Simulation summary

Compound & Space group & System & Functional & Remark & Result & experiment \\
\hline
tetragonal B$_2$V$_3$ & P4/mbm & +1.5% shear deformation between [001] and [100] & PBEsol & - & density of states within about 0.2 eV of the Fermi energy 0.365 states/eV per atom; E(ε) − E(0) 1.509 meV per atom; τ$_{shear}$ 3.352 GPa & - \\
orthorhombic AlB$_5$N$_6$ & Amm2 & - & GFN1-xTB (tight binding) & doubtful: it relaxed to a cell whose proportions differ from the given one's by over 8% & calculated lowest direct band-gap energy E$_{dir}$ 1.790 eV & - \\
cubic CoFe & Pm$\bar{3}$m & - & PBEsol & - & ΔE$_f$ -0.03 eV atom⁻¹ & - \\
tetragonal Fe$_4$Pt & I4/mmm & - & r2SCAN & doubtful: it includes the strain energy of another functional's geometry & ΔE$_f$ -0.15 eV atom⁻¹ & - \\
trigonal CdMgO$_3$Zn & P$\bar{3}$m1 & -1% equibiaxial strain in (11$\bar{2}$0) & SevenNet-l3i5 (machine-learned potential) & - & mean atomic volume 11.0 Å^3/atom & - \\
cubic platinum (Pt) & Fm$\bar{3}$m & - & WC & - & mean atomic volume 15.2 Å^3/atom & volume 15.08 Å³/atom (diffraction) \\
rhombohedral B$_2$CaO$_6$Pt & R$\bar{3}$ & +1% equibiaxial strain in (10$\bar{1}$0) & PBE & doubtful & m$_h$* (harmonic average over directions) 2.348 m_e & - \\
Cs2PbCdCl6 & P4/mmm & -0.5% biaxial strain in the (001) plane & WC & - & calculated VBM–CBM gap 1.03 eV & - \\
trigonal BGaN$_3$Sc & P3m1 & - & r2SCAN & - & mean atomic volume 10.6 Å^3/atom & - \\
ordered SnS$_{0.5}$Se$_{0.5}$ & - & free-standing 2D crystal & PBE & - & calculated lowest direct band-gap energy E$_{dir}$ 1.094 eV & - \\
Rh5B4 & P63/mmc & at 10 GPa & r2SCAN & doubtful & density of states within about 0.4 eV of the Fermi energy 0.300 states/eV per atom & - \\
monoclinic CrNaSe$_2$ & C2/m & at 1 GPa & HSE06 & not the ground state & calculated VBM–CBM gap 1.35 eV & - \\
Pd2NCl & P42 & - & PET-MAD-S 1.6 (machine-learned potential) & - & stiffness matrix element C11 13.25 GPa; stiffness matrix element C12 49.50 GPa; stiffness matrix element C13 33.17 GPa; stiffness matrix element C33 48.08 GPa; stiffness matrix element C44 1.50 GPa & - \\
monoclinic Ge$_2$O$_8$PbSi & C2 & [100] axis strained by +1%, remaining dimensions unchanged & PBE & - & average nearest-neighbour interatomic distance 1.751 angstrom; smallest first-neighbour distance of silicon 1.648 angstrom; longest Si–X distance (X = first-shell neighbor) 1.649 angstrom & - \\
orthorhombic NbO$_6$Sb$_2$ & Pbca & - & PBEsol & - & density of states within about 0.4 eV of the Fermi energy 0.277 states/eV per atom & - \\
tetragonal ordered Mg$_{0.5}$Zn$_{0.5}$O & P4/mmm & - & rigid-ion Morse (force field) & - & energy difference ΔE with respect to the R$\bar{3}$m ordered configuration 2.314 meV per atom & - \\
rock-salt NaCl & Fm-3m & at 4 GPa & GW (G₀W₀@PBE) & - & calculated lowest direct band-gap energy E$_{dir}$ 8.613 eV & NaCl (Fm-3m) at ambient pressure: band gap 9.0 eV \\
MgZnSe2 & R3m & - & PBEsol & - & electron effective mass 0.12 m_e & - \\
Mo3ReS8 & Pmm2 & +1% [001] uniaxial strain & GFN1-xTB (tight binding) & doubtful: it relaxed to a cell whose proportions differ from the given one's by over 8% & density of states within about 0.4 eV of the Fermi energy 0.233 states/eV per atom; E(ε) − E(0) 0.501 meV per atom; longitudinal stress in uniaxial tension (+) or compression (−) 1.026 GPa & - \\
rhombohedral silver aluminium oxide (AgAlO$_2$) & R$\bar{3}$m & - & PBEsol & - & ΔE$_f$ -1.93 eV atom⁻¹ & - \\
SiSn & Fm-3m & -0.75% biaxial strain in the (001) plane & MACE-MPA-0 (machine-learned potential) & - & mean atomic volume 22.0 Å^3/atom & - \\
rhombohedral ordered RuGe$_{0.75}$Sn$_{0.25}$ & R3 & +0.8% equibiaxial strain in (0001) & PBEsol & - & unit-cell edge length a 6.930 angstrom; lattice parameter c 8.632 angstrom; ρ 10.28 g cm⁻³; average nearest-neighbour interatomic distance 2.496 angstrom; smallest first-neighbour distance of germanium 2.480 angstrom; longest Ge–X distance (X = first-shell neighbor) 3.100 angstrom & - \\
B1 titanium(IV) carbide & - & - & r2SCAN & - & density of states at the Fermi level 0.133 states/eV per atom & - \\
TaSiC2 & P3m1 & - & PBE & - & mean atomic volume 12.3 Å^3/atom & - \\
tetragonal SnTh$_2$ & I4/mcm & - & r²SCAN+SOC & - & ΔE$_f$ -0.53 eV atom⁻¹ & - \\
GeSb$_2$Se$_4$ & - & free-standing 2D crystal & PBEsol & - & mean in-plane stiffness (2D Young's modulus) 87.32 N/m & - \\
tetragonal ordered MgS$_{0.5}$Te$_{0.5}$ & P4/mmm & - & PBE & - & mean atomic volume 22.5 Å^3/atom & - \\
Ga2AsP & Cm & - & PBEsol & - & electron effective mass 0.15 m_e & - \\
cubic Eu$_3$GaO & Pm$\bar{3}$m & - & SevenNet-0 (machine-learned potential) & - & K$_0$ 60 GPa & - \\
CdO & P4/nmm & - & r2SCAN & doubtful & density of states within about 0.2 eV of the Fermi energy 0.087 states/eV per atom & - \\
trigonal As$_2$Be$_2$Ca & P$\bar{3}$m1 & - & LDA & - & K$_0$ 80 GPa & - \\
tetragonal zirconium orthogermanate (ZrGeO$_4$) & P4/nbm & - & vdW-DF-cx & - & electron effective mass 1.00 m_e & - \\